First-principles data

GGA-PBEsol predicts that tetragonal KLiS in P4/nmm, no. 129 has a calculated density of 2.057 g/cm³, a mean nearest-neighbour distance of 2.727 Å, a unit-cell edge length a of 4.271 Å, a c of 6.911 Å and a ⟨dNN⟩ (K site, 14-fold coordination) of 3.384 Å. In the lab, it shows a = 4.318, c = 6.962 Å (X-ray diffraction). r2SCAN meta-GGA predicts that Ge2N2O in Cmc21 has a calculated density of 4.538 g/cm³, a mean nearest-neighbour distance of 1.787 Å, a unit-cell edge length a of 9.341 Å, a cell parameter along the b axis of 5.782 Å, a c of 5.129 Å and a ⟨dNN⟩ (Ge site, 4-fold coordination) of 1.813 Å. Measurements on it find a = 9.312, b = 5.755, c = 5.105 Å (time-of-flight neutron diffraction, on the paper's own axes). HSE06 hybrid DFT predicts that tetragonal Ba₂ZrGeO₆ in P4/mmm, no. 123 has a calculated density of 6.631 g/cm³, a mean nearest-neighbour distance of 2.132 Å, a unit-cell edge length a of 4.106 Å, a c of 7.938 Å and a ⟨dNN⟩ (Ge site, 6-fold coordination) of 1.981 Å. r2SCAN meta-GGA gives monoclinic In₂Al₃N₄Sb in Cm, no. 8 a calculated density of 5.462 g/cm³, a mean nearest-neighbour distance of 2.021 Å, a unit-cell edge length a of 11.10 Å, a cell parameter along the b axis of 3.439 Å, a c of 8.703 Å and an angle β between the conventional lattice vectors a and c of 116.7 degrees. GGA-PBEsol gives rhombohedral TlPbI₃ in R-3, no. 148 a calculated density of 5.880 g/cm³, a mean nearest-neighbour distance of 3.239 Å, a unit-cell edge length a of 8.213 Å, a c of 22.98 Å and a ⟨dNN⟩ (Pb site, 6-fold coordination) of 3.209 Å. Measurements on TlPbI3 (perovskite-like) find a density of 6.6 g/cm³. r2SCAN meta-GGA predicts that tetragonal Mg₂Mn₂Ti in I4/mmm, no. 139 (remark: doubtful) has a calculated density of 3.834 g/cm³, a mean nearest-neighbour distance of 2.778 Å, a unit-cell edge length a of 3.234 Å, a c of 17.10 Å and a ⟨dNN⟩ (Mn site, 12-fold coordination) of 2.911 Å. r²SCAN+D3(BJ) predicts that GePSe in P-1 has a calculated density of 4.277 g/cm³, a mean nearest-neighbour distance of 2.321 Å and a mean nearest-neighbour (NN) distance of phosphorus for a coordination number of 3 of 2.326 Å. HSE06 hybrid DFT gives monoclinic Zr₃TiN₄O₂ in Cm, no. 8 a calculated density of 5.231 g/cm³, a mean nearest-neighbour distance of 2.029 Å, a unit-cell edge length a of 10.15 Å, a cell parameter along the b axis of 4.217 Å, a c of 6.716 Å and an angle β between the conventional lattice vectors a and c of 115.2 degrees.